tetragonal YRh₄Si₆ (I4̄2m, No. 121)
functional: rSCAN
remark: doubtful: it includes the strain energy of another functional's geometry
ΔH_f: -0.7 eV atom⁻¹

orthorhombic LaSmRh₄Si₄ (Cmmm, No. 65), -1% biaxial strain in the (010) plane
functional: HSE06
average DOS within approximately ±0.2 eV of the Fermi level: 0.337 states/eV per atom
spin polarisation near the Fermi level: 9.40 %

orthorhombic Pu (Fddd, No. 70), +3.6% biaxial strain in the (010) plane
functional: LDA+SOC
remark: doubtful: it relaxed to a cell whose proportions differ from the given one's by over 8%
volume: 17 A^3/atom
experiment: unstrained Pu (P21/m): volume 20.04 Å³/atom (diffraction)

orthorhombic Pb₃O₄ (Pbam, No. 55), -1% biaxial strain in the (001) plane
functional: HSE12s
computed smallest direct gap: 2.713 eV
orientationally averaged effective hole mass (harmonic average): 0.596 m₀